(100) monoclinic MnFe5 surface (P2/m), 7.2-Å-thick slab
functional: DFT (PBEsol)
remark: doubtful
density of states within about 0.2 eV of the Fermi level: 1.097 states/eV per atom
spin polarisation near the Fermi level: -1.70 %
largest spin moment on one atom: 2.639 μB

Cu2Sb-type manganese aluminum germanide (P4/nmm)
functional: DFT (LDA)
density of states within about 0.2 eV of the Fermi level: 0.670 states/eV per atom
spin polarisation near the Fermi level: -62.61 %
largest spin moment on one atom: 1.627 μB
experimental value: ordered moment 1.4 μB (powder, for Mn, neutron diffraction)

tetragonal RuNiSi2 (P4/mmm)
functional: AM05
density of states within about 0.2 eV of the Fermi level: 0.343 states/eV per atom
mean Fermi velocity: 4.731 10⁵ m/s

cubic niobium (Im-3m)
functional: DFT (PBE)
density of states within about 0.2 eV of the Fermi level: 1.548 states/eV per atom
mean Fermi velocity: 5.514 10⁵ m/s

Zr3TiN2 (Amm2)
functional: DFT (LDA)
density of states within about 0.2 eV of the Fermi level: 0.532 states/eV per atom

(110) tetragonal BaSrCa8 surface (P4/m), 12.4-Å-thick slab
functional: DFT (r2SCAN)
density of states within about 0.2 eV of the Fermi level: 1.217 states/eV per atom

(10-10) trigonal Ti4Al2CN surface (P-3m1), 10.4-Å-thick slab
functional: DFT (PBE)
density of states within about 0.2 eV of the Fermi level: 0.708 states/eV per atom

TaW2 (Fmmm)
functional: DFT (PBE)
density of states within about 0.2 eV of the Fermi level: 0.441 states/eV per atom
mean Fermi velocity: 7.962 10⁵ m/s

AlVSe4 (P2/m), sheet, 1 layer
functional: PBE+D3(BJ)
remark: doubtful
density of states within about 0.2 eV of the Fermi level: 0.378 states/eV per atom

TaMoS4 (Pmmn), sheet, 1 layer
functional: DFT (LDA)
density of states within about 0.2 eV of the Fermi level: 0.446 states/eV per atom

(110) tetragonal VNbO4 surface (I41md), 9.4-Å-thick slab
functional: DFT (PBEsol)
density of states within about 0.2 eV of the Fermi level: 0.421 states/eV per atom
spin polarisation near the Fermi level: 89.60 %
largest spin moment on one atom: 1.386 μB

orthorhombic thorium digermanide (Cmcm)
functional: r²SCAN+SOC
density of states within about 0.2 eV of the Fermi level: 0.313 states/eV per atom

(010) monoclinic Na2Au2PbGe surface (Cm), 4.6-Å-thick slab
functional: DFT (PBE)
density of states within about 0.2 eV of the Fermi level: 0.253 states/eV per atom

ruthenium, thin (10-10)-oriented layer, thickness ~9 Å, Pt replacing the outermost Ru atoms
functional: DFT (LDA)
density of states within about 0.2 eV of the Fermi level: 1.363 states/eV per atom

(11-20) hexagonal AgAl surface (P-6m2), 10.2-Å-thick slab
functional: WC
density of states within about 0.2 eV of the Fermi level: 0.283 states/eV per atom

(110) fluorite-type AuIn2 surface, 6.9-Å-thick slab
functional: DFT (LDA)
remark: doubtful
density of states within about 0.2 eV of the Fermi level: 0.393 states/eV per atom

CoPtNi2Si4 (P21/m), (100) surface, 7.7 Å film
functional: DFT (PBEsol)
density of states within about 0.2 eV of the Fermi level: 0.448 states/eV per atom

AuGe2, thin (311)-oriented layer, thickness ~8 Å, Sn replacing the outermost Ge atoms
functional: DFT (PBE)
density of states within about 0.2 eV of the Fermi level: 0.401 states/eV per atom

NbCd3 (Pm-3m), (111) surface, 9.8 Å film
functional: DFT (r2SCAN)
density of states within about 0.2 eV of the Fermi level: 0.867 states/eV per atom

Pd4Se (P-421c), (001) surface, 8.5 Å film
functional: DFT (PBEsol)
density of states within about 0.2 eV of the Fermi level: 0.719 states/eV per atom

(110) tetragonal HfTaB2 surface (P4/mmm), 7.0-Å-thick slab
functional: DFT (LDA)
remark: doubtful
density of states within about 0.2 eV of the Fermi level: 0.699 states/eV per atom

tetragonal CuSnO2 (P4mm)
functional: DFT (PBE)
density of states within about 0.2 eV of the Fermi level: 0.469 states/eV per atom
mean Fermi velocity: 3.180 10⁵ m/s

(010) monoclinic TiPdSi2 surface (P21/m), 7.0-Å-thick slab
functional: WC
density of states within about 0.2 eV of the Fermi level: 0.601 states/eV per atom

rhombohedral Sb (R-3m), (0001) surface, 7.4 Å film
functional: DFT (LDA)
remark: doubtful: the k-mesh, or the interpolation on it, may be too coarse
density of states within about 0.2 eV of the Fermi level: 0.099 states/eV per atom